Simulation summary

When Co substituting for Zn in zinc-blende ZnS (F-43m) (1 in 27) is calculated with r2SCAN, the lattice constant a is 5.386 Å, the average bond length at the dopant site (4 nearest neighbors) is 2.301 Å and the relative change in mean atomic volume is -0.207 %.

When BaMn2Sn2 (No. 139) is calculated with PBEsol, the lattice constant a is 4.605 Å and the unit-cell parameter c is 11.50 Å.

We ran r2SCAN on SrMg5Pd2 (No. 71) and found that its lattice constant a is 4.334 Å, its cell length b is 8.156 Å, its unit-cell parameter c is 10.35 Å, its volumetric mass density is 3.829 g/cm^3, its average distance from each atom to its closest neighbor is 2.755 Å and its shortest interatomic distance is 2.596 Å.

We ran r2SCAN on Pd5Si (No. 63) and found that its lattice constant a is 2.903 Å, its cell length b is 15.85 Å and its unit-cell parameter c is 7.615 Å.

We ran HSE06 on Hf-site vanadium in CaLa2HfO6 (No. 146) (1/4 substitution) and found that its lattice constant a is 5.869 Å, its unit-cell parameter c is 14.60 Å, its average bond length at the dopant site (6 nearest neighbors) is 1.967 Å and its relative change in mean atomic volume is -2.628 %.

We ran r2SCAN+D3(BJ) on Te-site As (As_Te) in SbTeBr (No. 12) (1/12 substitution) and found that its lattice constant a is 15.00 Å, its cell length b is 4.139 Å, its unit-cell parameter c is 7.179 Å, its average bond length at the dopant site (3 nearest neighbors) is 2.701 Å and its relative change in mean atomic volume is -1.489 %.

When Ir substituting for Co in Y2Ru3CoSi4 (P-4m2) (1 in 4) is calculated with r2SCAN, the lattice constant a is 4.097 Å, the unit-cell parameter c is 9.637 Å, the average bond length at the dopant site (4 nearest neighbors) is 2.404 Å and the relative change in mean atomic volume is 0.660 %.

We ran PBEsol on Li-site Cd (Cd_Li) in Li2EuGeS4 (No. 121) (1/8 substitution) and found that its lattice constant a is 6.521 Å, its unit-cell parameter c is 7.520 Å, its average bond length at the dopant site (4 nearest neighbors) is 2.522 Å and its relative change in mean atomic volume is 1.673 %.

When Ti3Mo2Al (No. 123) is calculated with r2SCAN, the lattice constant a is 3.228 Å, the unit-cell parameter c is 9.214 Å, the volumetric mass density is 6.271 g/cm^3, the average distance from each atom to its closest neighbor is 2.707 Å and the shortest interatomic distance is 2.661 Å.

When Eu substituting for La in La2NiO4 (Cmce) (12.5% Eu) is calculated with PBEsol, the lattice constant a is 5.329 Å, the cell length b is 12.61 Å, the unit-cell parameter c is 5.338 Å, the average bond length at the dopant site (9 nearest neighbors) is 2.624 Å and the relative change in mean atomic volume is -1.134 %.

When Te (No. 221) is calculated with r2SCAN, the lattice constant a is 3.191 Å, the volumetric mass density is 6.524 g/cm^3, the average distance from each atom to its closest neighbor is 3.191 Å and the shortest interatomic distance is 3.191 Å. As measured, Te (hexagonal-rhombohedral, metallic, P3121) has a density of 6.24 g/cm³.

We ran r2SCAN on vanadium-site Ti (Ti_V) (site 2 of 3) in V5Al (No. 12) (1/20 substitution) and found that its lattice constant a is 4.340 Å, its cell length b is 12.41 Å, its unit-cell parameter c is 3.057 Å, its average bond length at the dopant site (14 nearest neighbors) is 2.805 Å and its relative change in mean atomic volume is 1.076 %.

We ran r2SCAN on Zr2RuZn (No. 123) and found that its lattice constant a is 3.273 Å and its unit-cell parameter c is 6.672 Å.

When Si-site Ge (Ge_Si) in WSi (No. 129) (1/16 substitution) is calculated with r2SCAN, the lattice constant a is 3.174 Å, the unit-cell parameter c is 5.586 Å, the average bond length at the dopant site (14 nearest neighbors) is 2.810 Å and the relative change in mean atomic volume is 0.533 %.

When Mg3TiRh4 (No. 123) is calculated with r2SCAN, the lattice constant a is 4.345 Å, the unit-cell parameter c is 6.179 Å, the volumetric mass density is 7.579 g/cm^3, the average distance from each atom to its closest neighbor is 2.653 Å and the mean nearest-neighbour (NN) distance of rhodium for a coordination number of 14 is 2.843 Å.

We ran r2SCAN on Ti2CoZn (P4/mmm) and found that its lattice constant a is 3.013 Å, its unit-cell parameter c is 6.178 Å, its volumetric mass density is 6.516 g/cm^3, its average distance from each atom to its closest neighbor is 2.601 Å and its shortest interatomic distance is 2.569 Å.

When Cd4Al6O12Te (No. 217) is calculated with r2SCAN, the lattice constant a is 8.977 Å.

We ran r2SCAN on Ba2AgCu (No. 26) and found that its lattice constant a is 4.770 Å, its cell length b is 6.571 Å and its unit-cell parameter c is 8.720 Å.

When In-site Cd (Cd_In) (6-fold site) in LaPdIn4 (No. 11) (1/16 substitution) is calculated with r2SCAN, the lattice constant a is 4.601 Å, the cell length b is 7.330 Å, the unit-cell parameter c is 8.845 Å, the average bond length at the dopant site (6 nearest neighbors) is 3.122 Å and the relative change in mean atomic volume is -0.370 %.

When BaMg4Ge3 (P4/mmm) is calculated with r2SCAN, the lattice constant a is 4.632 Å and the unit-cell parameter c is 8.734 Å. Experiment gives BaMg4Ge3 (P4/mmm) a = 4.633 Å.

When I substituting for S in 2H-NbS2 (P63/mmc) (1 in 16) is calculated with r2SCAN+rVV10, the lattice constant a is 3.359 Å, the unit-cell parameter c is 12.36 Å, the average bond length at the dopant site (3 nearest neighbors) is 2.852 Å and the relative change in mean atomic volume is 3.982 %.

When B-site Ge (Ge_B) (site 1 of 4) in ordered In0.5Al0.5B2N3 (No. 156) (Ge doping level: 25%) is calculated with r2SCAN, the lattice constant a is 2.864 Å, the unit-cell parameter c is 15.18 Å, the ⟨dNN⟩ at the dopant site is 1.703 Å and the relative change in mean atomic volume is 11.63 %.

When Zr-site Ta (Ta_Zr) in ZrAg2 (No. 139) (1/9 substitution) is calculated with r2SCAN, the lattice constant a is 3.520 Å, the unit-cell parameter c is 9.027 Å, the average bond length at the dopant site (10 nearest neighbors) is 2.930 Å and the relative change in mean atomic volume is -1.086 %.

When ordered Ga0.5Al0.5As (No. 1) is calculated with PBEsol, the lattice constant a is 4.013 Å, the cell length b is 6.952 Å and the unit-cell parameter c is 10.60 Å.

When Zr10Ta2AsN11 (No. 1) is calculated with r2SCAN, the lattice constant a is 6.401 Å, the cell length b is 6.432 Å and the unit-cell parameter c is 8.515 Å.

When Ga-site Li (Li_Ga) in Y2GaSnGe (No. 11) (1/6 substitution) is calculated with r2SCAN, the lattice constant a is 4.254 Å, the cell length b is 8.645 Å, the unit-cell parameter c is 6.322 Å, the average bond length at the dopant site (9 nearest neighbors) is 2.989 Å and the relative change in mean atomic volume is 0.090 %.

When Se-site I (I_Se) (site 2 of 2) in ZnIn2S2Se2 (No. 1) (1/10 substitution) is calculated with r2SCAN, the lattice constant a is 5.668 Å, the cell length b is 5.690 Å, the unit-cell parameter c is 6.981 Å, the average bond length at the dopant site (3 nearest neighbors) is 2.908 Å and the relative change in mean atomic volume is 3.008 %.

We ran r2SCAN on Ta4Ga2N (No. 55) and found that its lattice constant a is 7.206 Å, its cell length b is 9.863 Å, its unit-cell parameter c is 3.039 Å, its volumetric mass density is 13.49 g/cm^3, its average distance from each atom to its closest neighbor is 2.308 Å and its shortest interatomic distance is 2.155 Å.

We ran r2SCAN on Ru3Co4Ge2Si2 (No. 156) and found that its lattice constant a is 3.951 Å and its unit-cell parameter c is 10.55 Å.

When Ag substituting for Mg (next to 4 Mg and 12 Zn) in Mg3IrZn8 (P3m1) (1 in 9) is calculated with r2SCAN, the lattice constant a is 5.022 Å, the unit-cell parameter c is 8.144 Å, the average bond length at the dopant site (16 nearest neighbors) is 2.988 Å and the relative change in mean atomic volume is -0.827 %.

We ran r2SCAN+rVV10 on Sn-site Ru (Ru_Sn) (3-fold site) in Sn3O4 (No. 14) (1/12 substitution) and found that its lattice constant a is 7.614 Å, its cell length b is 4.785 Å, its unit-cell parameter c is 5.751 Å, its average bond length at the dopant site (3 nearest neighbors) is 2.089 Å and its relative change in mean atomic volume is -7.419 %.

We ran r2SCAN on Sc8C3Se4O (No. 166) and found that its lattice constant a is 6.981 Å and its unit-cell parameter c is 18.24 Å.